zinc germanium phosphide (P-4m2), +2% (001) biaxial strain by DFT (LDA) → mean atomic volume 19.8 Å3/atom [measured: unstrained ZnGeP2 (I-42d): volume = 20.05 Å³/atom (diffraction)]
KIBr2 (P63/mmc) by DFT (r2SCAN) → mean atomic volume 48.7 Å3/atom
Hf2Sn (Cmmm), -1% (100) biaxial strain by DFT (PBEsol) → mean atomic volume 20.8 Å3/atom
LaAu2Pt3 (Cmmm) by MACE-MPA-0 (machine-learned potential) → mean atomic volume 20.0 Å3/atom
Ta2NbWRu2 (Cmmm), under 15 GPa by MACE-MPA-0 (machine-learned potential) → mean atomic volume 15.5 Å3/atom
Zn2C (P-3m1) by DFT (PBEsol) → mean atomic volume 12.3 Å3/atom
Nb2RuMo (C2/m) by r2SCAN+SOC → mean atomic volume 16.2 Å3/atom
Zr5W (C2/m) by MACE-MPA-0 (machine-learned potential) → mean atomic volume 22.0 Å3/atom
Rb2SeBr4 (I4/mmm) by optB88-vdW → mean atomic volume 36.8 Å3/atom
Ag3Pd (Pm-3m) by r2SCAN+D3(BJ) → mean atomic volume 16.2 Å3/atom
ordered Mg0.75Hg0.25S (P-43m), +3% (110) biaxial strain by DFT (PBEsol) → mean atomic volume 23.9 Å3/atom
scheelite-type hafnium silicate by DFT (PBEsol) → mean atomic volume 9.7 Å3/atom [measured: HfSiO4 (I41/amd): volume = 10.73 Å³/atom (diffraction)]
Ruddlesden-Popper Rb3Cd2Cl7 by SevenNet-0 (machine-learned potential) → mean atomic volume 31.5 Å3/atom
C15 TaCr2, under uniaxial strain of +1% in the [111] direction by BEEF-vdW → mean atomic volume 13.9 Å3/atom [measured: unstrained TaCr2 (P63/mmc): volume = 14.11 Å³/atom (diffraction)]
ordered GaTe0.125Se0.875 (P3m1), under uniaxial strain of -1.5% in the [11-20] direction by r2SCAN+D3(BJ) → mean atomic volume 25.1 Å3/atom
ordered Mg0.75Zn0.25Te (P-43m), +4.5% (111) biaxial strain by MS1 → mean atomic volume 34.7 Å3/atom
ordered Cd2PbSe2.5Te0.5 (P3m1), under 0.5 GPa by r2SCAN+rVV10 → mean atomic volume 32.1 Å3/atom
ScSn (Cmcm) by DFT (r2SCAN) → mean atomic volume 23.7 Å3/atom
PtN2O2 (R-3m), +1.5% (0001) biaxial strain by rev-vdW-DF2 → mean atomic volume 14.0 Å3/atom
Ba2FeO3 (Immm) by hybrid DFT (HSE06) (remark: doubtful) → mean atomic volume 17.5 Å3/atom
Ta2Si (I4/mcm), +2.4% uniaxial strain along [100] by MACE-MPA-0 (machine-learned potential) → mean atomic volume 16.3 Å3/atom
IGZO (R3m), under uniaxial strain of -3% in the [11-20] direction by optPBE-vdW → mean atomic volume 12.1 Å3/atom
PtS (P42/mmc) by SCAN+rVV10 → mean atomic volume 18.1 Å3/atom [measured: volume = 18.36 Å³/atom (diffraction)]
V4AgCuC2 (P-6m2) by WC → mean atomic volume 11.8 Å3/atom